{"formula": "magnesium zinc oxide (MgZnO2)", "sg": "P3m1", "case": "(11-20) slab, 4.9 Å thick film", "xc": "DFT-PBE", "surface energy [J/m2]": 1.13}
{"formula": "titanium selenide (TiSe)", "sg": "Pnma", "case": "(100) slab, 12.8 Å thick film", "xc": "DFT-PBE", "remark": "doubtful: it includes the strain energy of another functional's geometry", "surface energy [J/m2]": 1.48}
{"formula": "monoclinic CoGe", "xc": "DFT-PBEsol", "volume [Å³/atom]": 12.9}
{"formula": "gallium aluminum antimonide (GaAl4Sb5)", "sg": "Imm2", "case": "(010) slab, 10.9 Å thick film", "xc": "MACE-MPA-0+D3(BJ) (machine-learned potential)", "surface energy [J/m2]": 0.75}
{"formula": "In2Ga2AsN3", "sg": "Fmm2", "xc": "SevenNet-0 (machine-learned potential)", "bulk modulus [GPa]": 85}
{"formula": "TiVZn6", "sg": "P4/mmm", "xc": "WC", "density of states within about 0.4 eV of the Fermi level [states/eV per atom]": 0.627}
{"formula": "diamond-cubic Ge", "sg": "Fd-3m", "experiment": "Poisson's ratio 0.207 (isotropic average of measured elastic constants), longitudinal speed of sound 5.18 km/s (293 K), transverse speed of sound 3.207 km/s (cubic, 0 K), Debye temperature 370 K (diamond structure, approximate value)", "xc": "DFT-PBE", "Poisson's ratio (Hill average)": 0.181, "longitudinal speed of sound in a polycrystal [km/s]": 4.772, "transverse speed of sound in a polycrystal [km/s]": 2.979, "elastic Debye temperature [K]": 335.7}
{"formula": "aluminum arsenide (AlAs)", "case": "(110)-cut slab, approximately 14 Å thick, with N on the outermost As sites", "xc": "DFT-r2SCAN", "mean distance to the nearest neighbour [Å]": 2.234, "height between the outermost atoms [Å]": 10.66, "distance from a replaced site to the nearest atom of the rest of the film [Å]": 1.859}
{"formula": "sodium scandium silver oxide (NaSc2AgO4)", "sg": "C2/m", "case": "(010) slab, 4.8 Å thick film", "xc": "DFT-PBEsol", "mean distance to the nearest neighbour [Å]": 2.079, "distance between the film's outermost nuclei [Å]": 3.327, "shortest distance between two atoms [Å]": 1.962}
{"formula": "scandium aluminum gallium oxide (ScAlGa6O12)", "sg": "P1", "case": "neutral Sc_Ga defect (site 1 of 6), 40-atom cell, μ_i = μ_i(pure element)", "xc": "RPBE", "remark": "doubtful: it includes the strain energy of another functional's geometry", "formation energy [eV]": -4.25}
{"formula": "CdBiS2Br", "sg": "C2/m", "case": "Sb substituting for S (4-fold site), 1 in 12", "xc": "DFT-PBE", "lattice constant a [Å]": 13.25, "lattice constant b [Å]": 4.079, "lattice constant c [Å]": 9.958, "mean distance from the doped site to its 4 nearest neighbours [Å]": 2.935, "change in volume per atom [%]": 3.040}
{"formula": "anti-rutile Ti2N", "experiment": "formation enthalpy -397.4 kJ/mol (handbook value quoted as experimental)", "xc": "DFT (LDA)", "remark": "doubtful: it includes the strain energy of another functional's geometry", "formation energy [eV/atom]": -1.63}
{"formula": "rhombohedral LiNbO3", "sg": "R3c", "case": "(11-20) slab, 7.6 Å thick film", "xc": "DFT-PBE", "ionization potential [eV]": 7.25}
{"formula": "CoSi2", "case": "(111) film, about 12 Å thick", "xc": "DFT-PBEsol", "density of states within about 0.2 eV of the Fermi level [states/eV per atom]": 0.535}
{"formula": "magnesium mercury sulfide (MgHgS2)", "sg": "P4/mmm", "xc": "DFT-PBE", "volume [Å³/atom]": 20.0}
{"formula": "Ga3As2Sb", "sg": "I-4m2", "case": "(100) slab, 4.1 Å thick film", "xc": "DFT-PBE", "ionization potential [eV]": 4.85}